Calculated properties

L10 FePd [P4/mmm] by LDA (VWN) => magnetic moment 1.60 Bohr magnetons per atom [lab value: FePd (alloy, Fm-3m): saturation moment per atom 1.685 μB (magnetic induction)]
SrAl<sub>2</sub>HfO<sub>6</sub> [R32], at 16 GPa by rVV10 => computed direct band gap 4.021 eV
SnSiC2 [P-4m2] by r2SCAN0 => computed direct band gap 3.654 eV
MnFe5Se6 [P-3m1] by PBE => density of electronic states g(E) within roughly 0.4 eV on either side of the Fermi level 1.025 states/eV per atom, spin polarisation near the Fermi level -1.54 %, maximum local spin moment 2.752 μB